Simulation summary

| Compound | Symmetry | Theory | E_form [eV/atom] | experiment |
|---|---|---|---|---|
| ThSb2O2(BO3)2 | R-3m | r2SCAN+rVV10 | -2.4 | - |
| SrTeO3 | R3m | r2SCAN | -1.9 | - |
| HgLi2Na5 | Pmma | r2SCAN | -0.1 | - |
| Li2STeZn | P3m1 | r2SCAN | -1.1 | - |
| Ac2CdGa6Hg | P-4m2 | PBEsol | -0.5 | - |
| Li2P2Y | I4/mmm | r2SCAN | -1.0 | - |
| NO2Cl | Pmmn | optB86b-vdW | -0.3 | - |
| CdGeO4Rb2 | I-4 | r2SCAN | -1.7 | - |
| Ca2S6SnSr3 | Cmcm | r2SCAN | -2.1 | - |
| ordered Cs0.5Rb0.5I | R-3m | r2SCAN+rVV10 | -1.7 | - |
| AgAs2In3Se2 | P-4m2 | r2SCAN+rVV10 | -0.4 | - |
| PbHgO2 | R-3m | r2SCAN | -0.8 | - |
| AuGaS2 | R-3m | r2SCAN+rVV10 | -0.5 | - |
| full-Heusler Ni2SnTi | - | r2SCAN | -0.4 | formation enthalpy -187 kJ/mol, or -0.485 eV/atom (298 K, direct reaction calorimetry) |
| GeNiPd | P-62m | r2SCAN | -0.4 | - |
| Cr5O12 | R-3 | r2SCAN+U | -1.8 | Cr5O12 (Pbcn): formation enthalpy -1.7613 eV/atom (298 K) |